First-principles data

Y3ScO6 in R3 / HSE06 / computed band gap 6.18 eV
rhombohedral CsRbO6Cl2 in R3m, no. 160 / PBE+D3(BJ) (remark: doubtful) / hole mass (harmonic mean over directions) 5.577 m_e
CdZn5S3Te3 in P3m1, P substituting for Te (next to 1 Cd and 3 Zn), 1 in 9 / LDA / substitution energy 0.22 eV
orthorhombic RhGe(001) slab in Pnma, no. 62, t_film = 13.0 Å / LDA (remark: doubtful: it includes the strain energy of another functional's geometry) / surface energy 1.91 J/m²
cubic Na2MoO4 in Fd-3m, no. 227 / PBEsol / volume 13.4 Å³ per atom; vs experiment: volume = 13.50 Å³/atom (298 K, diffraction)
periclase (MgO), (001) surface, t_film = 12.6 Å / PBE (remark: doubtful: it includes the strain energy of another functional's geometry) / surface energy 0.84 J/m²; vs experiment: surface energy = 1.15 J/m² ((001) face, extrapolated to 0 K)
rhombohedral Ni2TiSnO6 in R3, no. 146 / MACE-MPA-0 (machine-learned potential) / volume 11.0 Å³ per atom
tetragonal PdNiAu2 in P4/mmm, no. 123 / PBE / computed band gap 0.00 eV
WMo2S6 in Cm, sheet, 4 layers / HSE06@PBE / computed smallest direct gap 1.443 eV
KBe2BO3F2 in R32 / HSE06@PBE / computed widest gap near the Fermi level 8.117 eV / computed gap between filled and empty levels 8.117 eV; vs experiment: optical gap = 8.43 eV (UV absorption edge)
rocksalt ZrAs, neutral interstitial zirconium, 32 atoms/cell / LDA / largest shift of a host atom 0.431 Å
rhombohedral Sc3BiO6 in R3, no. 146 / PBEsol0 / computed band gap 4.85 eV